First-principles data

The Bi(Ge) defect (site 1 of 2) in monoclinic Ge2IrPd3Si2 in Pm, no. 6 (1 in 8) was studied in r²SCAN+SOC, where its density of states within about 0.4 eV of the Fermi level equals 0.265 states/eV per atom.
Within HSE06, a (110) slab of tetragonal AuPt2 in I4/mmm, no. 139 (7.9 Å film) is found to have a work function of 5.6 eV.
Within SevenNet-0 (machine-learned potential), monoclinic Mn2Ti7 in C2/m, no. 12 is found to have a volume of 15 Å³ per atom.
trigonal ordered Zr0.25Ti0.75Pd3 in P-3m1, no. 164 was studied in SevenNet-l3i5 (machine-learned potential), where its formation energy equals -0.7 eV per atom.
Within HSE06, tetragonal BaCa2PSb in P4mm, no. 99 is found to have a bulk modulus of 28 GPa.
Within r²SCAN, the Fe(Ni) defect in orthorhombic BaGa2Ni in Cmcm, no. 63 (1 in 8) is found to have a substitution energy of 1.2 eV.
The Se(B) defect in CrB-type BNi (1 in 12) was studied in optB88-vdW (remark: doubtful: it includes the strain energy of another functional's geometry), where its substitution energy equals 4.3 eV.
A (10-11) slab of rhombohedral Au2InMg4 in R-3m, no. 166 (4.0 Å film) was studied in PBEsol (remark: doubtful), where its density of states within about 0.2 eV of the Fermi level equals 0.464 states/eV per atom.
Hf substituting for Zr in Ba3Zr2TaO9 in P-3m1 (1 in 4) was studied in r²SCAN, where its lattice constant a equals 5.887 Å, its lattice constant c equals 7.211 Å, its mean distance from the doped site to its 6 nearest neighbours equals 2.096 Å and its change in volume per atom equals -0.339 %.
The Si(As) defect (next to 3 Al and 1 Ga) in trigonal Al5As3GaSb3 in P3m1, no. 156 (1 in 12) was studied in PBEsol, where its substitution energy equals 1.4 eV.
Within r²SCAN+D3(BJ), a 2D form of monoclinic Al2Se5 in C2/m, no. 12 (1 layer) is found to have a cleavage energy of 0.3 J/m².
A (100) film of CuAl8 (about 8 Å thick ({110} on the underlying cubic axes), with Ga for the outermost Al) was studied in HSE06, where its work function equals 4.0 eV.
A (10-10) slab of trigonal CsMo2O8V in P-3m1, no. 164 (14.7 Å film) was studied in HSE06, where its net magnetic moment equals 0.2 μB per atom.
Within BEEF-vdW, a slab cut parallel to the (001) plane of GeNbSc (about 7 Å thick (on the ordered crystal's own axes), with La for the outermost Sc) is found to have a computed band gap of 0.0 eV.
Within r²SCAN, monoclinic Al4AsBiNSb in Pm, no. 6 is found to have a formation energy of -0.3 eV per atom.
Within MACE-MPA-0 (machine-learned potential), Pd3PtSi8 in C2/m is found to have a formation energy of -0.3 eV per atom.
A (010) slab of monoclinic C2Hf4N3Nb in Cm, no. 8 (4.5 Å film) was studied in r²SCAN, where its work function equals 2.5 eV.
The C(N) defect (next to 3 Ga and 1 In) in orthorhombic AlGa3In4N8 in Cmm2, no. 35 (1 in 16) was studied in HSE06, where its computed widest gap near the Fermi level equals 0.972 eV and its computed gap between filled and empty levels equals 0.000 eV.
Within r²SCAN-L, the Be(Cu) defect in orthorhombic Ba2CuO3 in Immm, no. 71 (1 in 5) (remark: doubtful: a missing or small moment may come from starting with too little spin, or none) is found to have a density of states within about 0.4 eV of the Fermi level of 0.070 states/eV per atom.
monoclinic AgCo4Nb2Ti in C2/m, no. 12 was studied in WC, where its density of states within about 0.4 eV of the Fermi level equals 0.873 states/eV per atom, its spin polarisation near the Fermi level equals 10.49 % and its largest spin moment on one atom equals 0.847 μB.
A slab cut parallel to the (111) plane of NNi6Pd2 (about 8 Å thick (on the ordered crystal's own axes), with V for the outermost Ni) was studied in HSE06, where its density of states within about 0.2 eV of the Fermi level equals 0.646 states/eV per atom.
Within rVV10, a 2D form of rhombohedral At3Sb in R-3, no. 148 (1 layer) is found to have a mean electron effective mass of 0.21 electron masses.
Within PBEsol, the (11-20) surface of HfZrO in P3m1 (8.1 Å film) is found to have a surface energy of 2.1 J/m².
Within PBEsol, tetragonal As4CdSi2Zn in I-4, no. 82 is found to have a formation energy of -0.1 eV per atom.
In substituting for Mo (site 3 of 3) in Mo7CrN8 in P3m1 (1 in 14) was studied in LDA (remark: doubtful: it includes the strain energy of another functional's geometry), where its substitution energy equals 4.7 eV.
Zn12In in C2/m was studied in r²SCAN+SOC, where its density of states within about 0.4 eV of the Fermi level equals 0.316 states/eV per atom.
Mn substituting for Ti (site 1 of 3) in Ti5Co3 in P4/mmm (1 in 20) was studied in PBEsol, where its lattice constant a equals 2.946 Å, its lattice constant c equals 12.36 Å, its mean distance from the doped site to its 8 nearest neighbours equals 2.531 Å and its change in volume per atom equals -0.567 %.
Within HSE06, orthorhombic ZnGeN2 in Pna21 is found to have a computed widest gap near the Fermi level of 3.259 eV and a computed gap between filled and empty levels of 3.259 eV. In the lab, ZnGeN2 (Pna21) shows a band gap of 3.42 eV (powder).
Within r²SCAN+rVV10+SOC, the Pb(Ga) defect in 3R-AgGaO2 (1 in 13) is found to have a computed widest gap near the Fermi level of 0.682 eV and a computed gap between filled and empty levels of 0.000 eV. Experiment gives undoped AgGaO2 (α, delafossite, R-3m) a band gap of 2.38 eV.
La4Pd4ZnSn3 in Pm was studied in PET-MAD-S 1.6 (machine-learned potential), where its volume equals 24 Å³ per atom.
Within HSE06, monoclinic IrSiTe in P21/c, no. 14 is found to have a computed band gap of 1.5 eV.
Within r²SCAN, the neutral V(Ag) defect (site 1 of 2) in orthorhombic Ag4AlAu in Cmmm, no. 65 (36-atom cell) is found to have a mean outward shift of the defect site's first shell of neighbours of -0.057 Å and a largest shift of a host atom of 0.146 Å.